DFT results

Compound & Symmetry & Case & Method & Remark & Result & experiment \\
\hline
2H-molybdenum ditelluride & P63/mmc & +4.5% shear strain between [1-100] and [0001] & rVV10 & without LO-TO splitting & highest optical phonon frequency at Γ 272 1/cm & unstrained MoTe2 (P63/mmc): highest zone-centre phonon = 290 cm⁻¹ (micro-Raman) \\
hexagonal Sc3In & P63/mmc & - & HSE12s & - & calculated E_gap 0.00 eV & - \\
Nb2Ru & P-3m1 & - & hybrid DFT (HSE06) & without LO-TO splitting & highest optical phonon frequency at Γ 256 1/cm & - \\
Y2RuSi2 & P4/mbm & - & hybrid DFT (HSE06) & - & formation energy from the elements -0.88 eV per atom & - \\
La2Sc2Si2N & I4/mmm & - & DFT (r2SCAN) & - & phonon contribution to the basal-plane electrical resistivity at room temperature 154.1 μΩ·cm; ρ_ph(300 K) along c 175.6 μΩ·cm; λ 0.585; conduction-electron mean free path at room temperature 1.613 nm & - \\
Mg4S2SeTe & Cm & - & DFT (PBEsol) & - & density 3.781 g/cc; average nearest-neighbor distance ⟨d_NN⟩ 2.635 Å; a 12.73 Å; cell parameter along the b axis 3.845 Å; c-axis lattice parameter 6.709 Å; conventional-cell β 100.2 degrees & - \\
hcp cadmium & P63/mmc & at 3 GPa & SOGGA & without LO-TO splitting & highest optical phonon frequency at Γ 121 1/cm & - \\
Sc2S & P-3m1 & +3.6% uniaxial strain along [1-100], other dimensions held & hybrid DFT (HSE06) & - & N(E) within ~0.2 eV of E_F 0.852 states/eV per atom; average Fermi velocity 2.846 10⁵ m/s; elastic strain energy 11.46 meV/atom; axial stress under uniaxial loading (tensile positive) 4.921 GPa & - \\
AgAuCdSiS4 & I-4 & - & MACE-MPA-0 (machine-learned potential) & without LO-TO splitting & highest optical phonon frequency at Γ 448 1/cm & - \\
BaSrInRh3O8 & R3m & - & PBE0-1/3 & - & bulk modulus K 134 GPa & - \\
YCuNiB2C & I-4m2 & - & DFT (PBEsol) & - & bulk modulus K 182 GPa & - \\
ε1-Cu3Ge & Pmmn & -1.5% uniaxial strain along [001] & vdW-DF-cx & - & N(E) within ~0.2 eV of E_F 0.268 states/eV per atom; elastic strain energy 0.827 meV/atom; axial stress under uniaxial loading (tensile positive) -1.531 GPa & - \\
Hg2Ag3 & C2/m & - & DFT (PBEsol) & - & N(E) within ~0.2 eV of E_F 0.262 states/eV per atom & - \\
BSi2P & I-42d & at 4 GPa & PBEsol+D3 & - & mean atomic volume 14.8 Å^3/atom & - \\
Zn5S4Te & I-4m2 & - & rev-vdW-DF2 & - & bulk modulus K 66 GPa & - \\
Ga3AlN4 & Pmm2 & - & hybrid DFT (HSE06) & - & calculated E_gap 3.54 eV & Al0.25Ga0.75N (alloy): optical gap = 4.2 eV (film, nanostructure, 10 K, approximate absorption edge, waveguide layer in GaN quantum dot heterostructure, photoluminescence excitation) \\
Si2GeO6 & Cm & - & DFT (PBEsol) & - & mean atomic volume 8.7 Å^3/atom & - \\
Sr2CuO3 & Immm & +1.2% biaxial strain in the (001) plane & hybrid DFT (HSE06) & - & calculated E_gap 0.00 eV & unstrained Sr2CuO3 (single-chain cuprate, Immm): band gap = 1.5 eV \\
BaZn2Al2 & P4/mmm & - & DFT (PBEsol) & without LO-TO splitting & highest optical phonon frequency at Γ 257 1/cm & - \\
ZrNbSi & Ima2 & - & PET-MAD-S 1.6 (machine-learned potential) & - & mean atomic volume 17.7 Å^3/atom & - \\
AgNaSn2I6 & R3 & - & SCAN+rVV10 & - & electron effective mass m* 0.52 m_0 & - \\
AgCuInGaTe4 & I-4 & - & HISS+SOC & - & calculated direct band gap 1.266 eV & - \\
Ba2I3Br & P-4m2 & - & PET-OMat-S+D3(BJ) (machine-learned potential) & - & transverse elastic wave velocity in the polycrystal 1.223 km/s; θ_D^el 115.6 K & - \\
ScPS2 & Cm & - & PET-MAD-S 1.6 (machine-learned potential) & - & bulk modulus K 25 GPa & - \\